PBE run on PdAs2 (palladium diarsenide) [Pa-3], (001)-oriented surface, 11.9 Å film finished: work function = 4.7 eV
TPSS run on CoFe2Mo3B3 [Amm2] finished: density of states within about 0.4 eV of the Fermi level = 0.604 states/eV per atom, spin polarisation near the Fermi level = 6.26 %, largest spin moment on one atom = 1.243 μB
PBE+D3 run on InAl2Sb3 [P3m1] finished: computed band gap = 0.7 eV
PET-OMat-S (machine-learned potential) run on Li3Cd [Fm-3m], (110) surface, 9.3 Å film finished: surface energy = 0.5 J/m2
PBE+D3(BJ) run on ZrSn4S8Se2 [P3m1], Bi substituting for Sn (site 4 of 4), 25% Bi (remark: doubtful) finished: lattice constant c = 29.16 Å
HSE06 run on TiScLa2O6 [I4/m] finished: largest spin moment on one atom = 0.552 μB
HSEsol run on tetragonal rutile stannic oxide(100) surface, 7.1 Å film finished: computed band gap = 3.0 eV [measured: bulk SnO2 (rutile, P42/mnm): band gap 3.5 eV]
PBE run on C (carbon) [R-3m], sheet, 2 layers (remark: doubtful) finished: work function = 4.3 eV [measured: C (P63/mmc): work function 4.8 eV (film, 7 layers, Kelvin probe force microscopy in ultra-high vacuum)]
r2SCAN+SOC run on SnCuAg2(100) surface [P21/m], 14.6 Å film (remark: doubtful: it includes the strain energy of another functional's geometry) finished: surface energy = 0.7 J/m2
PBEsol run on GeSiN2O(010) surface [Cm], 6.0 Å film finished: electron affinity = 4.7 eV
r2SCAN run on Zn3SnMg2S3Se3 [P31m], Sb_Se, 1 in 9 (remark: doubtful: it includes the strain energy of another functional's geometry) finished: substitution energy = 2.2 eV
PBEsol run on Al2Ga2InP5(11-20) surface [R3m], 7.8 Å film finished: ionization potential = 5.5 eV
LDA run on Ag (elemental silver) (remark: doubtful) finished: density of states within about 0.4 eV of the Fermi level = 0.284 states/eV per atom
GFN1-xTB (tight binding) run on Pb2TeSe [P4/mmm] finished: energy of mixing from PbTe and PbSe in the Fm-3m structure = 39.52 meV/atom
PBE run on CuGaInO4 [R3m], V_O^0 (next to 1 Ga), 28-atom cell finished: net spin moment of the cell = 1.405 μB, largest spin moment on one atom = 0.416 μB
HSE06 run on ScGe2SbS5 [P3m1], sheet, 1 layer (remark: doubtful) finished: ionization potential = 6.7 eV